Calculated properties

| Compound | Symmetry | experimental value | Theory | Result |
|---|---|---|---|---|
| Ga4GeSiS4 | R3m, rhombohedral | - | r²SCAN+D4 | calculated band gap 0.91 eV |
| Rh6MgP4 | P-6m2, hexagonal | volume = 13.69 Å³/atom (diffraction) | DFT (r2SCAN) | volume 13.7 Å³ per atom |
| K3SeF | Pnma, orthorhombic | - | r²SCAN+rVV10 | formation energy -1.98 eV per atom |
| GeOsS | Pmn21, orthorhombic | - | hybrid DFT (HSE06) | calculated least direct gap 1.49 eV |
| Ag2BaSe2 | I4/mmm, tetragonal | - | r²SCAN+rVV10 | hole mass in the heaviest direction 1.24 mₑ; holes' distance to the next band at their edge 0.72 eV; electrons' least distance to the next band, among the states near their edge 0.26 eV; holes' least distance to the next band, among the states near their edge 0.10 eV; distance from the electrons' edge to the other spin's 0.00 eV; distance from the holes' edge to the other spin's 0.00 eV |
| CsAgZrS3 | Cmcm | - | hybrid DFT (HSE06) | calculated least direct gap 1.64 eV |
| CaWO4 | I41/amd | - | hybrid DFT (HSE06) | calculated least direct gap 6.02 eV |
| Cd3Ag4Mg | R-3m, rhombohedral | - | DFT-PBEsol | calculated band gap 0.00 eV |